First-principles data

Crystal	Space group	System	Method	Result	lab value
BiBa2F2	I4/mmm, tetragonal	(102) slab	r2SCAN meta-GGA	work function Φ 2.73 eV	-
Pt3TiSc2	Immm, orthorhombic	(001) slab	r2SCAN meta-GGA	work function Φ 3.64 eV	-
Ta63HfN64	Fm-3m, cubic	-	r2SCAN meta-GGA	density 15.06 g cm⁻³; decomposition energy (negative if stable) 367 meV/atom; crystal binding energy relative to isolated atoms 7.36 eV atom⁻¹; density of states at the Fermi level 0.30 per eV per atom	-
FeTiSbO6	P42nm	-	r2SCAN+U	volume 10.9 A^3/atom	-
β-bismuth niobate	-	-	r2SCAN meta-GGA	volume 13.8 A^3/atom	volume = 13.55 Å³/atom (diffraction)
Au4Pd2La	I4/mmm, tetragonal	-	r2SCAN meta-GGA	density 14.11 g cm⁻³; decomposition energy (negative if stable) 33 meV/atom; crystal binding energy relative to isolated atoms 4.23 eV atom⁻¹; density of states at the Fermi level 0.35 per eV per atom	-
CuBa2O3	Immm, orthorhombic	-	r2SCAN+U	bulk modulus K 91 GPa	-
ZnCu16Sr7O24	Cm, monoclinic	-	r2SCANh	formation enthalpy -1.47 eV atom⁻¹	-
Ti3Pb2O8	C2/m, monoclinic	(100) slab	r2SCAN+rVV10	surface energy σ 0.29 J/m2	-
Sr2N (strontium subnitride)	R-3m, rhombohedral	(0001) slab	r2SCAN+rVV10	work function Φ 3.39 eV	-
wurtzite indium(III) phosphide	P63mc, hexagonal	(10-10) slab	HSE06, as a correction to r2SCAN+rVV10	E_vac − E_VBM (HSE06) 5.54 eV; HSE06 electron affinity 4.05 eV	InP (F-43m): ionisation energy = 5.7 eV (photoemission threshold), electron affinity = 4.4 eV (300 K)
ordered In0.25Al0.75Sb	P-43m, cubic	(110) slab	r2SCAN+rVV10	surface energy σ 0.70 J/m2	-